Computed values

[PBE+D3(BJ)] ordered AlP0.8As0.2 (space group Imm2) (remark: doubtful): electron band mass = 0.32 m₀
[r²SCAN] TiNbC2 (space group Fd-3m): electronic DOS in a window of about ±0.4 eV centered on the Fermi energy = 0.304 states/eV per atom, energy per atom referenced to the R-3m atomic arrangement = 0.051 meV per atom
[r²SCAN] MgGeN2 (space group P3m1): average volume per atom = 11.9 Å^3/atom
[LDA+U] fluorite cadmium fluoride: bulk modulus B0 = 128 GPa; vs lab value: bulk modulus 100.56 GPa (fluorite, 295 K, isothermal, ultrasonic pulse)
[PBEsol] K4InTaCl12 (space group R-3m), under biaxial strain of -3% in the (0001) plane: lattice parameter a = 6.832 Å, lattice parameter c = 35.92 Å, density = 3.010 g/cm3, nearest-neighbor distance averaged over all atoms = 2.584 Å, smallest first-neighbour distance of tantalum = 2.353 Å, distance from Ta to its farthest first-shell neighbor = 2.353 Å
[PET-MAD-S 1.6+D3(BJ) (machine-learned potential)] Al4P3As (space group Pm): GH = 46.38 GPa, polycrystalline Young's modulus (Hill) = 116.7 GPa, Hill-averaged Poisson ratio = 0.258, hardness (Vickers, empirical estimate) = 7.003 GPa, vL (polycrystal) = 7.200 km/s, polycrystalline shear wave velocity = 4.110 km/s
[PBE] Mo6Fe11B5 (space group C2/m): lattice parameter a = 11.03 Å, cell length b = 7.635 Å, lattice parameter c = 6.657 Å, angle β between the conventional lattice vectors a and c = 120.4 °
[PBE] body-centered tetragonal indium: bulk resistivity × MFP, basal plane = 7.337 10⁻¹⁶ Ω m², ρλ along the c-axis = 7.880 10⁻¹⁶ Ω m²
[PET-MAD-S 1.6 (machine-learned potential)] TaCu5 (space group P6322) (remark: without LO-TO splitting): highest-frequency Γ mode without LO–TO splitting = 235 cm⁻¹
[PBE] ordered Ge1.5Sn1.5N4 (space group Pm): calculated lowest direct bandgap = 0.544 eV
[PBE] orthorhombic perovskite potassium niobate, shear strain of +1.5% between the [100] and [010] directions: E_strain = 0.791 meV per atom, τ = 1.251 GPa
[PBEsol] RhNiAl2 (space group P4/mmm): electronic DOS in a window of about ±0.2 eV centered on the Fermi energy = 0.414 states/eV per atom, average Fermi velocity = 4.838 10⁵ m/s, GH = 86.00 GPa, polycrystalline Young's modulus (Hill) = 224.3 GPa, c11 = 266.0 GPa, c12 = 146.7 GPa
[PBEsol] indium niobate (space group Cmmm), under biaxial strain of +3.6% in the (010) plane: average volume per atom = 13.0 Å^3/atom; vs lab value: unstrained InNbO4 (P2/c): volume 11.96 Å³/atom (diffraction)
[GFN1-xTB (tight binding)] HfTi5C3N3 (space group Cm): GH = 119.8 GPa, polycrystalline Young's modulus (Hill) = 306.1 GPa, Hill-averaged Poisson ratio = 0.277, vL (polycrystal) = 7.455 km/s, polycrystalline shear wave velocity = 4.139 km/s, Debye temperature ΘD from the average sound velocity = 641.1 K
[PET-OMat-S (machine-learned potential)] face-centered cubic niobium: average volume per atom = 18.9 Å^3/atom; vs lab value: Nb (Im-3m): volume 18.56 Å³/atom (diffraction)
[PBEsol] In4Al2As3Sb3 (space group Amm2), at p = 3 GPa: average volume per atom = 22.6 Å^3/atom
[PBE+D3(BJ)] phosphorus (space group Cmce), under biaxial strain of +1% in the (010) plane: distance from P to its farthest first-shell neighbor = 2.251 Å, strain perpendicular to the (010) plane = -0.102 %
[PBE] KYTi2O6 (space group P4/mmm), at p = 6 GPa: calculated E_gap = 1.66 eV
[LDA] ordered HgS0.6Se0.4 (space group R3m): GH = 15.23 GPa, polycrystalline Young's modulus (Hill) = 42.18 GPa, c11 = 82.66 GPa, c12 = 53.76 GPa, c13 = 45.47 GPa, c33 = 96.33 GPa
[PBE+D3(BJ)] ZrPtS2Se2 (space group P2/m): average volume per atom = 21.3 Å^3/atom
[PBE] HfCrC2 (space group P4/mmm) (remark: not the ground state; doubtful: the cell isn't fully relaxed): magnetic moment = 0.00 μ_B/atom
[GW (G₀W₀@PBE)] wurtzite BeO (space group P63mc), +3% uniaxial strain along [11-20]: calculated E_gap = 10.11 eV; vs lab value: unstrained BeO (P63mc): band gap 10.59 eV (ground-state structure, not zinc-blende; at Γ)
[AM05] MgFeAu (space group Amm2), at 5 GPa: magnetic moment = 0.83 μ_B/atom
[PBEsol] Zr3Si3N8 (space group R3), under biaxial strain of -2.4% in the (0001) plane: strain perpendicular to the (0001) plane = 1.359 %
[r2SCAN+D3(BJ)] AlB2N2P (space group P3m1): average volume per atom = 9.1 Å^3/atom
[PBEsol] Sn2GeSi (space group Pm): formation enthalpy = 0.10 eV per atom
[PBE] LiCaMg2 (space group P4/mmm), +1.2% biaxial strain in the (001) plane: frequency of the lowest Γ-point optical mode (negative values denote imaginary frequencies) = 141.4 cm⁻¹
[GW (G₀W₀@PBE)] rutile germanium dioxide: calculated lowest direct bandgap = 3.311 eV; vs lab value: band gap 4.68 eV (rutile)
[MACE-MPA-0 (machine-learned potential)] LaPbAlTiO6 (space group P4/nmm): formation enthalpy = -2.92 eV per atom
[r²SCAN] germanium (space group I4/mmm): average volume per atom = 18.7 Å^3/atom; vs lab value: Ge (Fd-3m): volume 22.63 Å³/atom (298 K, diffraction)
[LDA] ferruccite (sodium tetrafluoroborate) (space group Cmcm) (remark: doubtful): hole eff. mass (directional harmonic avg.) = 4.629 m₀
[vdW-DF] MnFePt (space group Cm): calculated E_gap = 0.00 eV